Computed values

Q: What does r2SCAN meta-GGA give for orthorhombic LaRhZn [Pnma]?
A: The atomic volume is 20.6 A^3/atom.

Task: estimate the r2SCAN meta-GGA result for orthorhombic Mg<sub>3</sub>Hf<sub>5</sub> [Pmm2].
Answer: atomic volume 22.2 A^3/atom

Q: What does r2SCAN meta-GGA give for orthorhombic LaGd<sub>2</sub>Mg<sub>3</sub>Pd<sub>2</sub>Au [Amm2]?
A: The atomic volume is 23.0 A^3/atom.

Q: What does r2SCAN meta-GGA give for monoclinic MgPdCm<sub>2</sub>O<sub>6</sub> [P2<sub>1</sub>/c]?
A: The atomic volume is 12.0 A^3/atom.

Q: What does r2SCAN meta-GGA give for orthorhombic Mg<sub>3</sub>Rh<sub>2</sub>Au [Cmmm]?
A: The atomic volume is 15.4 A^3/atom.

Q: What does r2SCAN+U give for monoclinic Rb<sub>3</sub>Fe(PO<sub>4</sub>)<sub>2</sub> [C2/m]?
A: The atomic volume is 14.6 A^3/atom.

Q: What does r2SCAN+rVV10 give for tetragonal Sr<sub>8</sub>BiSb<sub>5</sub> [I-4]?
A: The atomic volume is 35.4 A^3/atom.

Task: estimate the r2SCAN+rVV10 result for tetragonal Cs<sub>2</sub>HfBr<sub>4</sub>F<sub>2</sub> [I4/mmm].
Answer: atomic volume 32.3 A^3/atom

Q: What does r2SCAN meta-GGA give for monoclinic Gd<sub>5</sub>O<sub>4</sub>(TeO<sub>3</sub>)<sub>2</sub>Cl<sub>3</sub> [C2/m]?
A: The atomic volume is 17.4 A^3/atom.

Task: estimate the r2SCAN meta-GGA result for MgSiTeO6 [P-31c].
Answer: atomic volume 10.2 A^3/atom

Q: What does r2SCAN meta-GGA give for monoclinic Fe<sub>4</sub>ZnGa<sub>11</sub> [P2/m]?
A: The atomic volume is 15.7 A^3/atom.

Task: estimate the r2SCAN+rVV10 result for orthorhombic Ba<sub>7</sub>Al<sub>4</sub>Bi<sub>9</sub> [Pmmn].
Answer: atomic volume 37.2 A^3/atom

Task: estimate the r2SCAN meta-GGA result for monoclinic Sc<sub>2</sub>SnGe [P2<sub>1</sub>/m].
Answer: atomic volume 21.4 A^3/atom

Task: estimate the r2SCAN+U result for monoclinic CsPu<sub>2</sub>F<sub>8</sub> [C2/m].
Answer: atomic volume 16.4 A^3/atom

Experimentally, NaInP2O7 (P21/c) has a volume of 12.70 Å³/atom (293 K, diffraction).
Q: What does r2SCAN meta-GGA give for NaInP2O7 [C2]?
A: The atomic volume is 12.0 A^3/atom.

Task: estimate the r2SCAN meta-GGA result for tetragonal Ni<sub>9</sub>Al<sub>2</sub>Si [P4/mmm].
Answer: atomic volume 10.8 A^3/atom

Q: What does r2SCAN+rVV10 give for RbAgPu2S4 [Cmcm]?
A: The atomic volume is 25.4 A^3/atom.

Task: estimate the r2SCAN meta-GGA result for rhombohedral Mg<sub>4</sub>MnNb<sub>3</sub>N<sub>8</sub> [R-3m].
Answer: atomic volume 10.4 A^3/atom

Q: What does r2SCAN meta-GGA give for NiPd12Au6 [R-3]?
A: The atomic volume is 15.6 A^3/atom.

Q: What does r2SCAN meta-GGA give for tetragonal RhPaTiO<sub>6</sub> [P4<sub>2</sub>nm]?
A: The atomic volume is 12.1 A^3/atom.

Task: estimate the r2SCAN+rVV10 result for trigonal La<sub>3</sub>SbTe<sub>2</sub> [P-3m1].
Answer: atomic volume 34.1 A^3/atom

Q: What does r2SCAN+rVV10 give for Tl3Sc2CrTe6 [C2/m]?
A: The atomic volume is 30.2 A^3/atom.

Task: estimate the r2SCAN meta-GGA result for monoclinic Cu<sub>5</sub>Au<sub>2</sub>Al<sub>2</sub> [C2/m].
Answer: atomic volume 13.8 A^3/atom

Task: estimate the r2SCAN meta-GGA result for SrNi4Ge4 [I4/m].
Answer: atomic volume 16.5 A^3/atom